Calculated properties

Ti5Ir6Cu in Immm was studied in HSEsol, where its mean atomic volume equals 14.2 Å³/atom.
Within r2SCAN+D4, Au2InBi3 in P4/mmm is found to have a mean atomic volume of 25.4 Å³/atom.
Within GGA-PBEsol, monoclinic BaSrMgGa2P4 in Cm, No. 8 is found to have a mean atomic volume of 22.2 Å³/atom.
orthorhombic KNbO3 (potassium metaniobate) in Amm2, No. 38 (pressure: 5 GPa) was studied in r²SCAN, where its mean atomic volume equals 12.6 Å³/atom. In the lab, KNbO3 (Amm2) at ambient pressure shows a volume of 12.94 Å³/atom (diffraction).
YbMn2Pb2 in I4/mmm was studied in r²SCAN (remark: not the ground state; doubtful: it relaxed to a cell whose proportions differ from the given one's by over 8%), where its mean atomic volume equals 25.3 Å³/atom.
rhombohedral BaHfS3 (barium hafnium sulfide) in R-3, No. 148 was studied in r²SCAN, where its mean atomic volume equals 26.8 Å³/atom.
rhombohedral Li2SiWO6 in R-3, No. 148 (ordered R-3 structure with 0% unlike-atom pairs) was studied in GGA-PBEsol, where its mean atomic volume equals 10.1 Å³/atom.
tetragonal NpIr2Si2 in P4/nmm, No. 129 (+0.75% uniaxial deformation along [001]) was studied in r²SCAN (remark: not the ground state), where its mean atomic volume equals 16.8 Å³/atom.